PBE+D3(BJ) predicts that Sn₂S₂SeTe (space group P3m1, #156) (+2% isotropic strain within the (0001) plane) has a mean atomic volume of 25.7 Å^3/atom. MACE-MPA-0 (machine-learned potential) gives PtMg₂ (space group Fm3̄m, #225) a mean atomic volume of 20.4 Å^3/atom. SevenNet-l3i5 (machine-learned potential) gives PbSi2Ge3 (space group I-4m2) a mean atomic volume of 25.3 Å^3/atom. DFT-LDA gives LiZnAuSn (space group F4̄3m, #216) a mean atomic volume of 16.6 Å^3/atom. As measured, NbN (Fm-3m) has a volume of 10.47 Å³/atom (diffraction). r2SCAN meta-GGA predicts that niobium(III) nitride (NbN) (space group P6₃mc, #186) has a mean atomic volume of 13.1 Å^3/atom. DFT (PBE) gives MoSiC₂ (space group R3m, #160) (-1.2% isotropic strain within the (101̄0) plane) a mean atomic volume of 11.6 Å^3/atom. PW91 gives InNaO (space group P4/mmm, #123) a mean atomic volume of 17.7 Å^3/atom. DFT (PBEsol) predicts that ordered InP₀.₅As₀.₅ (space group P3m1, #156) has a mean atomic volume of 26.8 Å^3/atom.